Simulation summary

[DFT-PBEsol] Ru3Pt in Imm2: lattice parameter along the a axis = 2.712 Å, lattice parameter b = 8.624 Å, lattice constant c = 4.694 Å, theoretical density = 15.07 g/cm3, mean nearest-neighbour distance = 2.641 Å
[DFT-PBE] zincblende BP in F-43m: calculated bandgap = 1.26 eV [expt.: band gap = 2.0 eV (adamantine, 300 K)]
[DFT-PBEsol] GaSc5N6 in Amm2, (001) biaxial strain, ε = -1.5%: average volume per atom = 12.7 Å³ per atom
[DFT (r2SCAN)] Cu3PSe4 in Pmn2_1: lattice parameter along the a axis = 7.676 Å, lattice parameter b = 6.669 Å, lattice constant c = 6.375 Å, theoretical density = 5.470 g/cm3, mean nearest-neighbour distance = 2.315 Å, minimum distance from Se to its nearest neighbors = 2.259 Å [expt.: a = 7.685, b = 6.656, c = 6.377 Å (on the paper's own axes)]
[DFT-PBE] SrNiSi2O6 in C2/c, same cell size and shape as CaNiSi2O6 (remark: doubtful): orientationally averaged effective hole mass (harmonic average) = 8.101 m₀
[PW91] Ti2Pt2GeSi in P-4m2, (001) biaxial strain, ε = +0.75%: strain-induced change in total energy = 1.062 meV per atom, average in-plane stress (tensile positive) = 1.306 GPa
[DFT-PBEsol] rocksalt InSb in Fm-3m, (001) biaxial strain, ε = +1.5%: mean density of states in a window of roughly ±0.2 eV centred on EF = 0.632 states/eV per atom, Fermi-surface average of vF = 9.969 10⁵ m/s, average in-plane stress (tensile positive) = 1.657 GPa
[DFT-PBE] SrFe2PbO6 in P4/mmm: average volume per atom = 11.6 Å³ per atom